According to r2SCAN+SOC, iridium(0001) [P6<sub>3</sub>/mmc] (15.5 Å thick layer) has a DOS near E<sub>F</sub> (about ±0.2 eV) of 1.213 states/eV per atom.
At the r2SCAN level, CoAuO<sub>2</sub> [P6<sub>3</sub>/mmc] shows a V/N of 10.9 Å3/atom.
At the HSE06 level, the Cd<sub>In</sub> defect in InPt<sub>4</sub> [C2/c] (1/6 substitution) shows a substitution energy of 0.84 eV.
At the HSE06 level, BaCuBiTe3 [P21/m] shows a calculated band-gap energy of 1.21 eV.
At the BEEF-vdW level, the (100) surface of Hf4Se [I-42d] (16.5 Å film) shows a DOS near E<sub>F</sub> (about ±0.2 eV) of 0.682 states/eV per atom.
At the HISS level, V12Al3Sn [Fm-3] shows a DOS near E<sub>F</sub> (about ±0.4 eV) of 0.765 states/eV per atom.
At the PBEsol level, IrV<sub>8</sub>(100) [I4/mmm] (17.8 Å thick layer) shows an E<sub>vac</sub> − E<sub>F</sub> of 4.05 eV.
At the r2SCAN level, Bi substituting for Te in Zn3GeTe2F6 [C2] (12.5% Bi) shows a lattice constant a of 12.86 Å, a cell length b of 7.057 Å, a cell parameter along the c axis of 4.548 Å, a mean distance between the dopant and its 4 nearest neighbours of 2.719 Å and a ΔV<sub>atom</sub>/V<sub>atom</sub> of 0.881 %.
According to WC, BiCd<sub>2</sub>Ag<sub>3</sub>O<sub>6</sub>(010) [C2/m] (10.1 Å thick layer) (remark: doubtful) has an E<sub>vac</sub> − E<sub>F</sub> of 5.24 eV.
According to WC, a (001)-cut slab of TiGe (approximately 9 Å thick, with Zr on the outermost Ti sites) has a calculated band-gap energy of 0.00 eV.
According to r2SCAN+rVV10, the (110) surface of V4W3Mn [P4/mmm] (10.6 Å film) has a surface energy of 3.47 J m⁻².
At the HSE06 level, the V<sub>Hf</sub><sup>0</sup> defect in Fe<sub>4</sub>TaHf [F-43m] (24-atom supercell) shows a DOS near E<sub>F</sub> (about ±0.4 eV) of 0.395 states/eV per atom, a spin polarization around the Fermi energy of 22.77 % and a highest spin moment of any atom of 2.927 μ_B.
According to r2SCAN, the As<sub>N</sub> defect (next to 4 Ga) in AlGa<sub>4</sub>N<sub>5</sub> [Imm2] (1/25 substitution) has a calculated largest gap near E<sub>F</sub> of 1.966 eV and a calculated energy of the lowest unoccupied state relative to the highest occupied state of 1.966 eV. Experiment gives Al0.2Ga0.8N (alloy, wurtzite, P63mc) a band gap of 3.88 eV (film, 295 K, optical transmission).
According to r2SCAN+D4, the (11-20) surface of Rb3Na2AuSb2 [R-3m] (11.5 Å film) has an electron affinity of 1.91 eV.
At the SevenNet-l3i5 (machine-learned potential) level, AuAgTa<sub>3</sub> [I4mm] shows a V/N of 18.3 Å3/atom.
According to SG4, TaHfC<sub>2</sub>(110) [P4/nmm] (11.3 Å thick layer) (remark: doubtful: it includes the strain energy of another functional's geometry) has a surface energy of 1.87 J m⁻².
At the PBEsol level, Ti<sub>2</sub>HfSb(110) [Cmcm] (7.6 Å thick layer) shows a DOS near E<sub>F</sub> (about ±0.2 eV) of 1.370 states/eV per atom.
At the HSE06 level, the Ti<sub>Sc</sub> defect in Sc<sub>2</sub>C<sub>3</sub>N<sub>6</sub> [R-3c] (1/8 substitution) shows a calculated energy of the lowest unoccupied state relative to the highest occupied state of 2.634 eV, a total spin moment m<sub>s</sub> of the cell of 1 μ_B and a highest spin moment of any atom of 0.893 μ_B.
At the LDA level, a nanosheet of Ga<sub>2</sub>SeS [R3m] (thickness 1 layer) shows a formation energy per atom of -0.60 eV/atom.
At the r2SCAN level, the Sb<sub>S</sub> defect (site 4 of 4) in Cd<sub>5</sub>MgS<sub>6</sub> [R3] (doped with 16.7% antimony) shows a lattice constant a of 7.226 Å, a cell parameter along the c axis of 21.03 Å, a mean distance between the dopant and its 4 nearest neighbours of 2.762 Å and a ΔV<sub>atom</sub>/V<sub>atom</sub> of 6.017 %.
At the DD-RSH-CAM level, H<sub>2</sub>HgNCl [Pmma] shows a calculated band-gap energy of 5.01 eV.
At the HSE06 level, the V<sub>Ag</sub><sup>0</sup> defect in Al<sub>7</sub>AgLa<sub>2</sub> [P4mm] (40-atom simulation cell, with respect to the elemental phases) (remark: doubtful: it includes the strain energy of another functional's geometry) shows an E<sub>form</sub> of 1.10 eV.
According to DD-RSH-CAM, the V<sub>F</sub><sup>0</sup> defect (site 6 of 6) in TlHSnF<sub>6</sub> [P1] (36-atom supercell) (remark: doubtful) has a calculated largest gap near E<sub>F</sub> of 4.219 eV.
According to r2SCAN, Rh<sub>12</sub>Pt<sub>2</sub>Co [I4/m] has a density ρ of 13.51 g/cc, an average nearest-neighbor distance of 2.653 Å, a lattice constant a of 6.018 Å, a cell parameter along the c axis of 11.43 Å, an avg. distance from Pt to its 12 NNs of 2.708 Å and an avg. distance from Co to its 12 NNs of 2.664 Å.